1. δ-GaSe (P63mc), sheet, 1 layer: HSE06@PBE theoretical minimum direct band gap 2.999 eV; vs measured: GaSe (P63mc): band gap = 3.5 eV (film, 1 layer, 77 K, scanning tunnelling spectroscopy)
2. tungsten molybdenum telluride (WMoTe4) (C2/m, monoclinic), two-dimensional crystal, 1 layer thick: HSE06@PBE theoretical minimum direct band gap 1.618 eV
3. scandium tantalum oxide (ScTaO4) (C2/m, monoclinic), (001)-oriented surface, 13.0 Å slab: GGA-PBEsol theoretical minimum direct band gap 3.739 eV
4. cadmium zinc selenide (CdZnSe2) (Cm, monoclinic), (010)-oriented surface, 4.1 Å slab: HSE theoretical minimum direct band gap 3.363 eV; vs measured: bulk CdZnSe2 (alloy, F-43m): band gap = 2.1 eV (experimental value quoted from Adachi's 2009 compilation)
5. Mo1 S1 Se1 (P-3m1, trigonal), two-dimensional crystal, 3 ML: HSE06@PBE theoretical minimum direct band gap 2.233 eV
6. As1 Bi1 Se1 Te2 (R3m, rhombohedral), two-dimensional crystal, 3 ML: HSE06@PBE theoretical minimum direct band gap 0.556 eV
7. B2 N1 P1(11-20) slab (P3m1, trigonal), 8.6 Å slab: HSE06@PBE theoretical minimum direct band gap 1.669 eV
8. rock-salt AlN(110) slab, 15.7 Å slab: r²SCAN theoretical minimum direct band gap 1.682 eV; vs measured: AlN (F-43m): smallest direct gap = 5.93 eV (film, spectroscopic ellipsometry)
9. Ga1 Se1 Te1 Tl1 (R3m, rhombohedral), two-dimensional crystal, 2 ML: HSEsol theoretical minimum direct band gap 1.011 eV
10. Hf3 S4 Se4 Zr1 (P3m1, trigonal): GGA-PBEsol theoretical minimum direct band gap 0.604 eV
11. InAlSb2 (R3m), (11-20) surface, 6.7 Å film: GGA-PBEsol (remark: doubtful: the gap is so narrow that the bands may be crossed or inverted) theoretical minimum direct band gap 0.279 eV
12. antifluorite Na2S (Fm-3m), (110) surface, 9.3 Å film: revPBE+D3 theoretical minimum direct band gap 2.467 eV